{"formula": "Cs2CuInBr6", "sg": "Fm-3m", "case": "at p = 1.5 GPa", "xc": "PBEsol", "lattice constant a [Å]": 10.52, "density [g/cm³]": 5.269, "mean distance to the nearest neighbour [Å]": 2.807, "mean distance from the Cu site to its 6 nearest neighbours [Å]": 2.561}
{"formula": "ordered Ga0.5Al0.5P0.5Sb0.5", "sg": "Pmm2", "case": "+1% (010) biaxial strain", "xc": "PBEsol", "lattice constant a [Å]": 4.129, "lattice constant b [Å]": 4.072, "lattice constant c [Å]": 5.860, "density [g/cm³]": 4.204, "mean distance to the nearest neighbour [Å]": 2.471, "shortest distance from Sb to its first shell of neighbours [Å]": 2.602}
{"formula": "ordered Sn0.25Ge0.75", "sg": "P3m1", "case": "+1% strain applied along the [0001] axis", "xc": "LDA", "lattice constant a [Å]": 4.089, "lattice constant c [Å]": 13.85, "density [g/cm³]": 5.574, "mean distance to the nearest neighbour [Å]": 2.511, "shortest distance from Ge to its first shell of neighbours [Å]": 2.451, "longest distance from Ge to its first shell of neighbours [Å]": 2.637}
{"formula": "MnO2", "sg": "P4_2nm", "case": "-1% (001) biaxial strain", "xc": "PBE", "lattice constant a [Å]": 4.394, "lattice constant c [Å]": 2.892, "density [g/cm³]": 5.170, "mean distance to the nearest neighbour [Å]": 1.868, "shortest distance from Mn to its first shell of neighbours [Å]": 1.868, "longest distance from Mn to its first shell of neighbours [Å]": 1.900, "experimental value": "unstrained MnO2 (phase not stated): density 5 g/cm³ (298 K)"}
{"formula": "ordered WSe0.5Te1.5", "sg": "P3m1", "case": "+1.2% strain applied along the [11-20] axis", "xc": "rev-vdW-DF2", "lattice constant a [Å]": 3.490, "lattice constant c [Å]": 13.83, "density [g/cm³]": 9.370, "mean distance to the nearest neighbour [Å]": 2.679, "shortest distance from Se to its first shell of neighbours [Å]": 2.572, "longest distance from Se to its first shell of neighbours [Å]": 2.581}
{"formula": "gamma-GaSe", "sg": "R3m", "xc": "PBE+D3(BJ)", "lattice constant a [Å]": 3.780, "lattice constant c [Å]": 23.80, "density [g/cm³]": 5.032, "mean distance to the nearest neighbour [Å]": 2.467, "shortest distance from Ga to its first shell of neighbours [Å]": 2.451, "longest distance from Ga to its first shell of neighbours [Å]": 2.483, "experimental value": "a = 3.755, c = 23.92 Å (3-layer polytype); GaSe (phase not stated): density 5 g/cm³"}
{"formula": "Ca5Ga2As6", "sg": "Pbam", "case": "-2.4% (100) biaxial strain", "xc": "r²SCAN", "lattice constant a [Å]": 11.52, "lattice constant b [Å]": 12.86, "lattice constant c [Å]": 4.053, "density [g/cm³]": 4.367, "mean distance to the nearest neighbour [Å]": 2.658, "shortest distance from Ga to its first shell of neighbours [Å]": 2.461, "experimental value": "Ca5Ga2As6 (Pbam): a = 11.357, b = 13.224, c = 4.138 Å (diffraction, on the paper's own axes); unstrained Ca5Ga2As6 (orthorhombic, Pbam): density 4.218 g/cm³ (X-ray density)"}
{"formula": "ordered SnSSe0.5Te0.5", "sg": "P3m1", "case": "+1.5% (0001) biaxial strain", "xc": "PBE+D3(BJ)", "lattice constant a [Å]": 3.850, "lattice constant c [Å]": 12.02, "density [g/cm³]": 5.472, "mean distance to the nearest neighbour [Å]": 2.719, "shortest distance from Te to its first shell of neighbours [Å]": 2.928, "longest distance from Te to its first shell of neighbours [Å]": 2.928}
{"formula": "WNb6", "sg": "Fmmm", "case": "-2.4% uniaxial strain along [100]", "xc": "PBEsol", "lattice constant a [Å]": 3.167, "lattice constant b [Å]": 4.602, "lattice constant c [Å]": 32.70, "density [g/cm³]": 10.33, "mean distance to the nearest neighbour [Å]": 2.775, "shortest distance from W to its first shell of neighbours [Å]": 2.751}
{"formula": "ScInO3", "sg": "R3c", "xc": "PBEsol", "lattice constant a [Å]": 5.402, "lattice constant c [Å]": 14.42, "density [g/cm³]": 5.682, "mean distance to the nearest neighbour [Å]": 2.071, "shortest distance from In to its first shell of neighbours [Å]": 2.126, "longest distance from In to its first shell of neighbours [Å]": 2.269}
{"formula": "RbMnZn3F9", "sg": "P-6c2", "xc": "PBE+U", "lattice constant a [Å]": 7.359, "lattice constant c [Å]": 11.54}
{"formula": "Nd2HgSiO6", "sg": "P4/mmm", "xc": "PBEsol", "lattice constant a [Å]": 3.954, "lattice constant c [Å]": 8.057, "density [g/cm³]": 8.082, "mean distance to the nearest neighbour [Å]": 2.032}
{"formula": "Dy2CrSbO7", "sg": "Imma", "xc": "PBE+U", "lattice constant a [Å]": 7.250, "lattice constant b [Å]": 7.333, "lattice constant c [Å]": 10.26}
{"formula": "PbHf4C3Ge2", "sg": "R3m", "case": "at 6 GPa", "xc": "r2SCAN+rVV10", "lattice constant a [Å]": 3.389, "lattice constant c [Å]": 55.76, "density [g/cm³]": 9.901, "mean distance to the nearest neighbour [Å]": 2.273, "mean distance from the Hf site to its first shell of neighbours [Å]": 2.283}
{"formula": "PtCuAl", "sg": "P3m1", "case": "at p = 9 GPa", "xc": "r²SCAN", "lattice constant a [Å]": 2.767, "lattice constant c [Å]": 6.026, "density [g/cm³]": 11.87, "mean distance to the nearest neighbour [Å]": 2.509, "mean distance from the Pt site to its 12 nearest neighbours [Å]": 2.687}
{"formula": "Hf4AlN3", "sg": "P6_3/mmc", "case": "+0.5% (0001) biaxial strain", "xc": "PBEsol", "lattice constant a [Å]": 3.181, "lattice constant c [Å]": 24.50, "density [g/cm³]": 12.11, "mean distance to the nearest neighbour [Å]": 2.316, "shortest distance from Hf to its first shell of neighbours [Å]": 2.217, "longest distance from Hf to its first shell of neighbours [Å]": 2.271}